Simulation summary

formula  space group  case  functional  remark  net magnetic moment μ [μB per atom]  lab value
CrFeZn<sub>2</sub>  P4/mmm  -  r²SCAN  not the ground state  1.44  -
Se<sub>4</sub>Ti<sub>3</sub>  C2/m  +4.5% shear strain between [001] and [010]  PBEsol  -  0.00  -
MgZn2-type Fe<sub>2</sub>Sc  -  -1% biaxial strain in the (10-10) plane  PBE  -  0.78  unstrained Fe2Sc (P63/mmc): net moment 0.967 μB/atom (at 4.2 K, by magnetometry)
Cl<sub>2</sub>CuH<sub>4</sub>O<sub>2</sub>  C2/m  -  PBE+U  not the ground state  0.11  -
CoRh  P-6m2  -  WC+SOC  -  1.19  -
KO<sub>8</sub>Re<sub>2</sub>V  P-3m1  -  PBE+U  -  0.17  -
Ca<sub>3</sub>O<sub>7</sub>Ru<sub>2</sub>  I4/mmm  -  PBE  -  0.33  -
NiPS3  C2/m  +1% biaxial strain in the (001) plane, other dimensions held  r²SCAN+rVV10  -  0.00  -
Se<sub>3</sub>TeV<sub>2</sub>  P3m1  on the lattice of Ta2Se3Te  PBE  -  0.29  -
CoCr<sub>2</sub>O<sub>4</sub> spinel  -  -2.4% biaxial strain in the (001) plane  PBE+U  -  1.29  unstrained CoCr2O4 (spinel, Fd-3m): saturation moment per atom 0.0257 μB (0 K)
Mg<sub>7</sub>V  Fm-3m  -  PBEsol  not the ground state  0.34  -
Cl<sub>4</sub>FeMn  -  2D sheet  PBEsol  -  1.50  -
L12 PtNi3  Pm-3m  -  PBEsol  -  0.62  saturation moment per atom 0.415 μB (Cu3Au type, 0 K, ordered state)
L10 NiPt  -  spins alternating (001) planes  PBEsol  -  0.00  Ni0.5Pt0.5 (alloy, Fm-3m): saturation moment per atom 0.22 μB (average moment per atom)
MnPSe<sub>3</sub>  -  2D sheet  PBE  not the ground state  0.91  -
wüstite (FeO)  -  -1% biaxial strain in the (001) plane  LAK  -  2.00  -
BaNi<sub>2</sub>O<sub>8</sub>P<sub>2</sub>  R-3  +0.5% biaxial strain in the (10-10) plane  vdW-DF-cx  -  0.00  -
Mn2PBr  Cm  -2% uniaxial strain along [100]  HSEsol  -  0.00  -
Co<sub>2</sub>MoRu<sub>4</sub>W  P-6m2  -2% biaxial strain in the (0001) plane  revPBE  -  0.38  -
delafossite AgCrO<sub>2</sub>  R-3m  -  PBE  not the ground state  0.75  -
Al<sub>4</sub>CoNi<sub>2</sub>Rh  P4/mmm  -  LDA  -  0.04  -
Co3Pd  P-3m1  -  PBE  -  1.34  -
Mn<sub>2</sub>NaO<sub>4</sub>Sc  P4/nmm  -  PBE+U  -  0.00  -
B<sub>4</sub>Mn<sub>3</sub>W<sub>3</sub>  Amm2  +3% uniaxial strain along [001]  PW91  -  0.57  -